First-principles data

Calculations on ZnTi in P4/mmm, #123 with DFT (r2SCAN) yield a maximum local magnetic moment of 0.76 μ_B, a magnetization of 0.00 T, an absolute spin polarisation at the Fermi level of 0.0 % and an energetic preference for ferromagnetism over the lowest-lying alternative ordering of -6 meV per magnetic atom. With hybrid DFT (HSE06), we obtain for Li2PbO3 in C2/m a calculated minimum vertical gap between the valence and conduction bands of 3.19 eV. With DFT (PBE), we obtain for the (101) surface of BaAu in Pnma an E_vac − EF of 2.21 eV. In the lab, K2HfCl6 (Fm-3m) shows a formation enthalpy of -1957 kJ/mol, or -2.254 eV/atom (298 K). With r2SCAN+rVV10, we obtain for K2HfCl6 in P21/c a formation energy from the elements of -2.32 eV per atom. Calculations on the (001) surface of LaBi2O4I in P4/mmm with HSE06, with the vacuum from r2SCAN+rVV10 yield a HSE06 E_vac − E_VBM at the most stable surface of 7.21 eV and an EA (HSE06) of 5.12 eV. With DFT (r2SCAN), we obtain for RbScH₂P₂O₆ in P-3m1, #164 a ρ of 2.58 g/cc, a formation energy with respect to competing phases of 16 meV per atom and an E_coh per atom of 5.09 eV per atom. Calculations on Mg₈B₅N₁₀I in Imma, #74 with DFT (r2SCAN) yield a formation energy from the elements of -1.12 eV per atom. Calculations on +0.42%-strained GaP with magnesium doping of 4×10¹³ cm⁻³ with effective-mass theory with HSE06 parameters and dopant level (remark: the next with an even envelope) yield a next-level splitting of 24.2 meV. Calculations on a (100) slab of Rh₂Sb in Pnma, #62 with PET-MAD, on structures that it relaxed and DFT didn't (remark: on (100), nearest to Rh) yield a ΔE‡(H₂* dissociation, MLIP//MLIP) of 0.10 eV, a transition-state energy for H₂ dissociation (MLIP energies and geometries) of -0.67 eV and a dissociative adsorption energy of H₂ with fragments on neighboring sites, relaxed and evaluated with a machine-learned potential of -0.67 eV. With HSE (33% exact exchange) defect and phase energies in mass action, we obtain for GaP, doped with 10^18.3 cm⁻³ Be, grown at 900 °C with anion share 0 a log10 concentration at the solubility limit (at./cm³) of 18.53 and a μ − μ_sat of -0.0891 eV. Calculations on Na2Sc3Au4 in I4/mmm with r2SCAN+rVV10 yield a net magnetic moment μ of 0.00 μB/atom. Calculations on cadmium-doped InSe with a dopant concentration of 10^15 cm⁻³, grown at 325 °C and anion share 0.6 with our DFT code (r2SCAN) yield a log10 of the hole concentration in cm⁻³ of 15.00, an acceptor depth of 0.0587 eV, a log₁₀ of the concentration of compensating charges in cm⁻³ of 12.72 and a μ − μ_sat of -0.193 eV. Experiment gives KI (Fm-3m) a formation enthalpy of -327.7 kJ/mol (298 K, thermochemical tables). Calculations on KI in Fm-3m with r2SCAN+rVV10 yield a formation energy from the elements of -1.69 eV per atom. Calculations on ordered BSe₀.₅S₀.₅ in P2/m, #10 with hybrid DFT (HSE06) yield a calculated bandgap energy of 2.67 eV. Calculations on WS2 with 20% MoS2, doped with 10^20.55 cm⁻³ Ta, grown at 1025 °C with anion share 0.7 with our DFT code (r2SCAN) yield a log10 of the hole concentration in cm⁻³ of 20.55 and a μ − μ_sat of -0.168 eV. With DFT (r2SCAN), we obtain for Ru₂PrB₂ in Fddd, #70 a formation energy from the elements of -0.57 eV per atom. Calculations on a 20 µm thick 3C-C layer with a doping concentration of 2 × 10¹⁵ cm⁻³ with VASP (PBE) yield a breakdown voltage of 3530 V, a field required for an electron-initiated impact ionization coefficient of 10⁴/cm of 5.71 MV/cm and a hole ionization threshold of 6.28 eV. With hybrid DFT (HSE06), we obtain for Cu₄Cs₂O₃ in C2/m, #12 a calculated bandgap energy of 2.19 eV. Calculations on samarium dititanate in Fd-3m, #227 with DFT (r2SCAN) yield a mean atomic volume of 12.2 Å³/atom. With HSE06, with the vacuum from r2SCAN+rVV10, we obtain for the (0001) surface of TlGeCl7 in P-3 a HSE06 ionisation potential (IP) of 8.90 eV and a depth of the HSE06 conduction band edge below the vacuum level at the most stable surface of 5.19 eV. Calculations on Si: the Si(001) surface with 1 Al, 2 O and 1 H added, structure b69216 with our DFT code (PBEsol) yield an E − E_start of -1.20 eV. Calculations on Tl-doped Cu (dilute limit, 325 °C) with VASP (PBE) yield an impurity–vacancy binding energy of 0.387 eV, a migration barrier for solute–vacancy exchange of 0.159 eV, a ΔV_rel(solute) of 13.7 Å3 and a log10 impurity diffusivity [cm^2/s] of -14.32. Experimentally, YOF (R-3m) has a band gap of 7.2 eV (powder). With DFT (r2SCAN), we obtain for YOF in P4222 a calculated minimum vertical gap between the valence and conduction bands of 5.05 eV. Calculations on NbOF3 in Imm2 with HSE06+D3 yield a calculated bandgap energy of 5.46 eV.